Computed values

With r2SCAN, we obtain for hexagonal BaHfAg4 (space group P6/mmm) a density of 8.48 g/cm³, an energy above competing phases of 182 meV/atom, a cohesive energy of 3.32 eV/atom and a states at Fermi level of 0.96 per eV per atom.
With r²SCAN+U, we obtain for orthorhombic MnGeBO5 (space group Pnnm) a net magnetic moment of 0.0 μB per atom.
Calculations on tetragonal Sr4Ca4Ti3Ge5O24 (space group I41/a) with r2SCAN yield a density of 4.44 g/cm³ and an energy above competing phases of 20 meV/atom.
Calculations on NbVO4F2 (space group P-1) with r²SCAN+rVV10 yield a density of 4.17 g/cm³, an energy above competing phases of 25 meV/atom and a cohesive energy of 5.99 eV/atom.
Calculations on monoclinic NiNbF8 (space group C2/m) with r²SCAN+U+rVV10 yield a density of 4.12 g/cm³ and an energy above competing phases of 96 meV/atom.
With r2SCAN, we obtain for MnZrGeN3 (space group C2) a net magnetic moment of 0.0 μB per atom.
With r²SCAN+U, we obtain for rhombohedral FeF3 (space group R-3c) a largest altermagnetic splitting of 0.14 eV, a mean altermagnetic splitting of 0.014 eV and a lead of the best altermagnetic order over the best other of 41.3 meV per magnetic atom.
Calculations on monoclinic Sn3Se5 (space group C2/m) with r²SCAN+rVV10 yield a formation energy of -0.4 eV per atom.
Calculations on trigonal BiTeF (space group P3m1) with r2SCAN yield a formation energy of -1.2 eV per atom.
With r²SCAN+D3, we obtain for tetragonal NbCo2 (space group I4/mmm) a calculated band gap of 0.0 eV. In the lab, NbCo2 (MgCu2 type, Fd-3m) shows a band gap of 0 eV (a metal, no gap).
Calculations on orthorhombic Li5AlS4 (space group Pnma) with diffusion Monte Carlo on cohesion (with LDA's fixed nodes) yield a cohesive energy by diffusion Monte Carlo of 3.83 eV per atom.
With r²SCAN+U, we obtain for triclinic LaNiInRuO6 (space group P-1) a net magnetic moment of 0.0 μB per atom.
Calculations on 1T-CoTe2 with r²SCAN+D4 yield a volume of 23 Å³ per atom. Experiment gives CoTe2 (Pnnm) a volume of 21.60 Å³/atom (diffraction).
Calculations on triclinic Ca2PtGeP4 (space group P-1) with r2SCAN yield a volume of 21 Å³ per atom.
Calculations on trigonal GeSb4Te6S (space group P-3m1) with rev-vdW-DF2 yield a volume of 30 Å³ per atom.
Calculations on orthorhombic Cr4AlB4 (space group Immm) with r2SCAN yield a bulk modulus of 243 GPa.
With r2SCAN, we obtain for monoclinic RbTlFeCrVO5(PO4) (space group C2/m) a formation energy of -2.2 eV per atom.
With r2SCAN, we obtain for tetragonal KNa2VO4 (space group I-42m) a density of 2.78 g/cm³ and a cohesive energy of 4.74 eV/atom.
Calculations on triclinic HoCdMnScO6 (space group P-1) with r²SCAN+U (remark: 4f levels left out) yield a calculated least direct gap of 2.79 eV.
With r2SCAN, we obtain for monoclinic MgAlGeN3 (space group P21) a formation energy of -1.0 eV per atom.
Calculations on the (111) surface of vacancy-ordered double perovskite Cs2SnBr6 (space group Fm-3m) with r²SCAN+rVV10 yield an ionization potential of 6.5 eV.
Calculations on tetragonal FeNi2Au (space group P4/nmm) with r2SCAN (remark: the magnetic order is undecided) yield a largest atomic moment of 3.01 μB, a magnetisation of 0.97 T, a size of the spin polarisation at Fermi level of 52 % and a lead of parallel spins over the best other order of 3 meV per magnetic atom.
With r2SCAN, we obtain for the (100) surface of tetragonal Ti2Pd2In (space group P4/mbm) a work function of 4.4 eV.
Calculations on triclinic GaReI6 (space group P-1) with r²SCAN+rVV10 yield a formation energy of -0.3 eV per atom.